Simulation summary

crystal; space group; system; experiment; method; average volume per atom [Å3/atom]
La2RuAlO6; R-3; -1.5% uniaxial strain along [0001]; -; DFT (PBEsol); 11.4
GeSi2N4; #11; -; -; DFT (PBE); 11.4
Sn2WMoS8; #25; -; -; DFT-LDA; 19.1
ScBiSe2Te; R3m; -; -; optB88-vdW; 29.3
BaCaTi2O6; #123; +2.4% biaxial strain parallel to (110); -; DFT-LDA; 12.0
O3-NaCoO2; R-3m; -; -; DFT-LDA; 8.9
Sc2GaN3; #164; -1.2% biaxial strain parallel to (0001); -; PET-MAD-S 1.6 (machine-learned potential); 10.4
LaPd2Ge2; I4/mmm; at 2 GPa; -; PET-MAD-S 1.6 (machine-learned potential); 18.9
InGaP2; #156; -; -; DFT (PBE); 23.6
half-Heusler ScNiBi; F-43m; -2.4% biaxial strain in the (001) plane; -; DFT (PBEsol); 18.9
Ta3NbO10; Pmm2; +3% uniaxial strain along [001]; -; r2SCAN meta-GGA; 12.6
AlHf2TaO8; #82; -; -; r2SCAN meta-GGA; 10.4
SnSi2O6; #21; -; -; optB88-vdW; 16.2
rock-salt HfN; Fm-3m; -1% uniaxial strain along [001]; unstrained HfN (Fm-3m): volume = 11.53 Å³/atom (diffraction); RPBE; 11.9
Cr3PdSi6; C2/m; -; -; DFT (PBE); 14.5
Cs2AgScCl6; P4/mmm; +0.75% biaxial strain in the (001) plane; -; DFT-LDA; 26.9
GeSi3O8; #5; -; -; DFT (PBE); 14.6
Y2Mo2O7 pyrochlore; -; -; volume = 12.17 Å³/atom (diffraction); DFT (PBEsol); 12.1
delta-tungsten carbide; -; -; volume = 10.38 Å³/atom (diffraction); rev-vdW-DF2; 10.4
K2CuLaCl6; #225; 4 GPa; -; PET-OMAD-S (machine-learned potential); 25.2
ScTiN2; #156; -; -; PET-OMat-S (machine-learned potential); 10.5
Ta5CN4; R-3m; at 3 GPa; -; SevenNet-l3i5 (machine-learned potential); 10.8
HfTiS4; #65; -; -; MACE-MPA-0 (machine-learned potential); 21.1
FeGaGe; #70; -; -; DFT (PBE); 14.5